Computed values

Nb4S5Se3 [P3m1] by r2SCAN+D3(BJ) => atomic volume 20.6 A^3/atom
CsVN2 [#227] by OFR2 => atomic volume 17.9 A^3/atom
A15 Ti3Pd by r²SCAN => D(E) averaged from about 0.2 eV below to about 0.2 eV above E_F 1.273 states/eV per atom, G_VRH 43.71 GPa, Young's modulus (Voigt–Reuss–Hill average) 119.3 GPa, elastic modulus C11 222.3 GPa, elastic modulus C12 109.0 GPa, elastic modulus C44 36.73 GPa
Ti2PtAu [#123] by r²SCAN => D(E) averaged from about 0.2 eV below to about 0.2 eV above E_F 1.082 states/eV per atom, Fermi-surface average of v_F 3.887 10⁵ m/s, intraband plasma frequency ω_p (isotropic average) 5.807 eV, ħω_p,ab 5.730 eV, ħω_p,c 5.958 eV, ρ_0λ averaged over transport directions 6.673 10⁻¹⁶ Ω m²
MgHgO2 [C2/c] by r²SCAN => effective mass of electrons 0.48 m_0
Al4Ga4P3As4Sb [Pm] by r²SCAN => ΔE_f -0.51 eV/atom
TaWNb2C4 [#156] by r²SCAN => theoretical electronic band gap 0.00 eV
MnNi3Ga2 [P-3m1], +1.5% biaxial strain in the (0001) plane by r²SCAN => wavenumber of the lowest-lying optical phonon at the Brillouin zone centre (negative if imaginary) 83.99 cm^-1
CaZnIn5 [#123] by rSCAN (remark: doubtful: it includes the strain energy of another functional's geometry) => ΔE_f -0.22 eV/atom
CoPtAl5 [Cm] by r²SCAN => ρ(300 K) 15.2 uOhm cm
Ba2AuIn3 [#8], at 4 GPa by r2SCAN+SOC => D(E) averaged from about 0.2 eV below to about 0.2 eV above E_F 0.676 states/eV per atom
GaB4As4Sb [#44], in the GaB4P4Sb lattice by GGA-PBEsol => D(E) averaged from about 0.2 eV below to about 0.2 eV above E_F 0.039 states/eV per atom
VGaF6 [#148], +0.75% equibiaxial strain in (0001) by SevenNet-l3i5 (machine-learned potential) => energy difference ΔE with respect to the unstrained lattice 0.189 meV per atom, average of the two in-plane principal stresses (tension taken as positive) 0.310 GPa
ordered HfTe1.5Se0.5 [#8] by MS1 (remark: doubtful: it includes the strain energy of another functional's geometry) => ΔE_f -0.95 eV/atom
LaNi2Ga [R-3m] by MACE-MPA-0 (machine-learned potential) => ΔE_f -0.52 eV/atom
HfIrSi2 [Pmn21] by HSE => D(E) averaged from about 0.2 eV below to about 0.2 eV above E_F 0.287 states/eV per atom
silicon dioxide [#62] by GGA-PBEsol (remark: without LO-TO splitting) => highest-frequency Γ mode without LO–TO splitting 989 cm^-1; vs measured: SiO2 (P42/mnm): highest zone-centre phonon 966.2 cm⁻¹ (Raman)
BaIr2BAs [#107] by PET-OMat-S (machine-learned potential) => wavenumber of the lowest-lying optical phonon at the Brillouin zone centre (negative if imaginary) 70.25 cm^-1
gold, +1.5% uniaxial strain parallel to [111] by EAM (force field) => energy difference ΔE with respect to the unstrained lattice 1.449 meV per atom, σ (uniaxial, tension positive) 1.829 GPa
CsSrInCl6 [#149] by vdW-DF3-opt2 => effective mass of electrons 0.72 m_0
Mg3Y2La [#123] by r²SCAN => atomic volume 28.9 A^3/atom
PdCu4Sb [#216] by r2SCAN+SOC => D(E) averaged from about 0.2 eV below to about 0.2 eV above E_F 0.387 states/eV per atom
SrCaPtAu [#5] by AM05 => D(E) averaged from about 0.4 eV below to about 0.4 eV above E_F 0.371 states/eV per atom
ordered Ga0.4Sc0.6N [#12] by GGA-PBEsol => effective mass of electrons 0.38 m_0